First-principles data

Experimentally, Mn3ZnN (Pm-3m) has a volume of 11.88 Å³/atom (diffraction). We ran PBEsol on cubic Mn<sub>3</sub>ZnN (space group Pm-3m) and found that its average volume per atom is 10 Å^3/atom.

We ran PBEsol on orthorhombic MgPbZr<sub>2</sub>S<sub>6</sub> (space group Pmm2) (-1% biaxial strain in the (100) plane) and found that its b is 9.863 Å and its c-axis lattice parameter is 6.229 Å.

When a sheet of WMoTe4 is calculated with r2SCAN, the conduction band minimum below the vacuum level is 3.9 eV.

When monoclinic FeTaO<sub>4</sub> (space group P2<sub>1</sub>/c) (+2.4% uniaxial strain along [100]) is calculated with PET-OMat-S (machine-learned potential), the E(ε) − E(0) is 3.313 meV per atom and the uniaxial stress (+ tensile, − compressive) is 4.204 GPa.

When tetragonal GeSiC<sub>2</sub> (space group P-4m2) is calculated with GW (G0W0@LDA), the computed smallest valence-to-conduction band gap at the same k-point is 2.674 eV.

When monoclinic Na<sub>5</sub>MnO<sub>5</sub> (space group C2/c) (spins alternating (001) planes) is calculated with r2SCAN (remark: doubtful: it includes the strain energy of another functional's geometry), the energy relative to the FM-initialized state is 0.61 meV per Mn atom.

When orthorhombic In<sub>2</sub>GaAs<sub>3</sub> (space group Imm2) is calculated with r2SCAN, the average volume per atom is 26 Å^3/atom.

When rhombohedral CdZnSi<sub>2</sub>O<sub>6</sub> (space group R3) is calculated with MACE-MPA-0 (machine-learned potential), the average volume per atom is 11 Å^3/atom.